{"compound": "trigonal K2SnF6", "space_group": "P-31m", "method": "HSE06", "computed lowest direct bandgap [eV]": 7.941}
{"compound": "trigonal ordered In0.25Ga0.75P0.75As0.25", "space_group": "P3m1", "method": "HISS", "computed lowest direct bandgap [eV]": 1.827}
{"compound": "gamma′-GaSe", "space_group": "R-3m", "method": "mTASK", "computed lowest direct bandgap [eV]": 2.285, "lab value": "GaSe (P-6m2): smallest direct gap = 2.13 eV (10 K, quoted from Cingolani 1988)"}
{"compound": "cubic CaF2", "space_group": "Fm-3m", "system": "input symmetry Immm", "method": "HSE06", "computed lowest direct bandgap [eV]": 9.609, "lab value": "smallest direct gap = 11.7 eV (fluorite, single crystal, Γ15-Γ1 interband transition, above exciton peak, reflection spectra)"}
{"compound": "orthorhombic SiO2", "space_group": "C222_1", "system": "under 4 GPa", "method": "DD-r2SCANH", "computed lowest direct bandgap [eV]": 10.45, "lab value": "SiO2 (P42/mnm) at ambient pressure: optical gap = 8.75 eV (single crystal, 290 K, optical absorption threshold)"}
{"compound": "tetragonal Ca2SnO4", "space_group": "I4/mmm", "method": "HSE06", "computed lowest direct bandgap [eV]": 5.051, "lab value": "Ca2SnO4 (Pbam): band gap = 5.05 eV"}
{"compound": "rhombohedral InGaZnO4", "space_group": "R3m", "system": "ε_[11-20] = -3%, uniaxial", "method": "LC-ωPBE", "computed lowest direct bandgap [eV]": 8.421, "strain energy [meV/atom]": 6.395, "σ (uniaxial, tension positive) [GPa]": -6.016, "lab value": "unstrained InGaZnO4 (R-3m): band gap = 3.5 eV (single crystal)"}
{"compound": "orthorhombic ordered Rb0.5Li0.5Br", "space_group": "Immm", "system": "under 1.5 GPa", "method": "HSE06", "computed lowest direct bandgap [eV]": 5.511}
{"compound": "tetragonal Cs4TlI4Cl", "space_group": "I4", "system": "ε_[100] = +0.8%, uniaxial", "method": "LAK", "computed lowest direct bandgap [eV]": 4.016}
{"compound": "tetragonal AlBP2", "space_group": "P-4m2", "system": "ε_[110] = -1.5%, uniaxial", "method": "mTASK", "computed lowest direct bandgap [eV]": 1.614}
{"compound": "orthorhombic Mg2GeO4", "space_group": "Imma", "method": "r2SCAN+SOC", "computed lowest direct bandgap [eV]": 3.808, "lab value": "Mg2GeO4 (spinel, Fd-3m): optical gap = 5.1 eV (film, spectroscopic ellipsometry)"}
{"compound": "orthorhombic ordered Ga0.6Al0.4As0.2Sb0.8", "space_group": "Imm2", "system": "ε_[010] = +1.5%, uniaxial", "method": "evGW0@r2SCAN", "computed lowest direct bandgap [eV]": 1.002}
{"compound": "trigonal Sn2GeSSe5", "space_group": "P3m1", "system": "+3.6% shear, axes [11-20] and [1-100]", "method": "r2SCAN50", "computed lowest direct bandgap [eV]": 2.999}
{"compound": "rhombohedral LiGeP", "space_group": "R3m", "method": "HSE06", "computed lowest direct bandgap [eV]": 2.043}
{"compound": "β-BeO", "system": "+2.4% (001) biaxial strain, out-of-plane dimension fixed", "method": "DD-PBE0", "computed lowest direct bandgap [eV]": 10.22, "lab value": "unstrained BeO (P63mc): band gap = 10.6 eV"}
{"compound": "tetragonal BSi2P", "space_group": "I-42d", "system": "ε_[100] = -1.2%, uniaxial", "method": "r2SCAN", "computed lowest direct bandgap [eV]": 0.518}
{"compound": "B2AsN", "space_group": "P-4m2", "system": "+1.5% biaxial strain in the (001) plane", "method": "HISS", "computed lowest direct bandgap [eV]": 1.255, "strain energy [meV/atom]": 6.315, "average in-plane stress (σxx + σyy)/2 (tensile > 0) [GPa]": 7.106}
{"compound": "tetragonal W2SO5", "space_group": "P4mm", "system": "+1.5% isotropic strain within the (110) plane", "method": "PBEsol", "remark": "doubtful: it relaxed to a cell whose proportions differ from the given one's by over 8%", "computed lowest direct bandgap [eV]": 0.583}
{"compound": "tetragonal GaAl2N3", "space_group": "I-4m2", "system": "ε_[001] = -4.5%, uniaxial", "method": "PBE0", "computed lowest direct bandgap [eV]": 5.309, "lab value": "GaAl2N3 (alloy, P63mc): band gap = 4.87 eV (film, optical transmittance and reflectance)"}
{"compound": "tetragonal ordered Cs0.5K0.5NaSe", "space_group": "P4mm", "method": "HSE06", "computed lowest direct bandgap [eV]": 2.940}
{"compound": "rutile PbO2", "system": "+1.2% isotropic strain within the (100) plane", "method": "vdW-DF3-opt1", "computed lowest direct bandgap [eV]": 0.358}
{"compound": "tetragonal ordered Sn0.5Ge0.5O2", "space_group": "I-4m2", "system": "-2.4% isotropic strain within the (001) plane", "method": "evGW@r2SCAN", "computed lowest direct bandgap [eV]": 4.859}
{"compound": "Mg2CdZn2S5", "space_group": "I-4m2", "system": "+3% biaxial strain in the (001) plane", "method": "TASK", "computed lowest direct bandgap [eV]": 3.829}
{"compound": "monoclinic NaAsS2", "space_group": "Pm", "system": "at the lattice parameters of NaSbS2", "method": "AK13", "computed lowest direct bandgap [eV]": 0.879, "lab value": "unstrained NaAsS2 (P21/c): band gap = 2.23 eV"}